{"formula": "tetragonal potassium fluoride KF5", "sg": "I4/mmm", "xc": "vdW-DF3-opt2", "total magnetic moment per atom [μB per atom]": 0.00}
{"formula": "Au2HgSn3", "sg": "P63/mcm", "xc": "r²SCAN+rVV10", "theoretical energy band gap [eV]": 0.00}
{"formula": "tetragonal Br2CdF8", "sg": "P4/mcc", "xc": "r²SCAN+rVV10", "orientation-averaged dn/dp [10⁻³ per GPa]": 18.05, "maximum stress-optic coefficient [per TPa]": 12.6, "max. AOFM for longitudinal acoustic waves [10⁻¹⁵ s³/kg]": 10.03, "Brillouin figure (n⁷p²/ρv)_max [10⁻⁹ m² s/kg]": 168.9}
{"formula": "AuCu3-type In3Y", "xc": "r2SCAN", "V/N [Å³ per atom]": 24.6, "measured": "volume 24.33 Å³/atom (diffraction)"}
{"formula": "GdHfH4", "sg": "P4/mmm", "xc": "PBEsol", "f-electron excitation energy to the unoccupied bands in the Hubbard-I approximation [eV]": 7.7}
{"formula": "Ga4Te7Cl2", "sg": "P2/m", "xc": "r²SCAN+rVV10", "max(⟨me*⟩, ⟨mh*⟩) [mₑ]": 0.66}
{"formula": "monoclinic lithium aluminum chloride Li2AlCl5", "sg": "P2_1", "xc": "r²SCAN+rVV10", "hydrostatic charge constant (dh) [pC/N]": 6.3, "lowest principal piezoelectric d coefficient (E ∥ polar axis) [pC/N]": -4.7, "maximum shear-mode piezoelectric charge coefficient [pC/N]": 31.2, "maximum thickness-shear electromechanical coupling coefficient k² [%]": 11.4}
{"formula": "rock salt AsSn", "xc": "r2SCAN", "resistivity ρ at 300 K [uOhm cm]": 9.4, "measured": "resistivity 50 μΩ cm (298 K)"}